{"formula": "TiTaAlC", "sg": "P6₃mc", "xc": "r²SCAN", "enthalpy of formation [eV per atom]": -0.77}
{"formula": "CaRuCdH₆", "sg": "Cm", "xc": "PBEsol", "ε(0)": 20.2}
{"formula": "Ba3BeN2O", "sg": "P4/mmm", "xc": "SevenNet-0 (machine-learned potential)", "lowest ω_opt(Γ) (< 0 if imaginary) [cm^-1]": 31.98}
{"formula": "CsBrF₆", "sg": "R3̄m", "case": "on the lattice of CsClF6", "xc": "r²SCAN", "remark": "without LO-TO splitting", "highest Γ-point phonon frequency [cm^-1]": 564, "observed": "unstrained CsBrF6 (R-3): highest zone-centre phonon 562 cm⁻¹ (powder, Raman)"}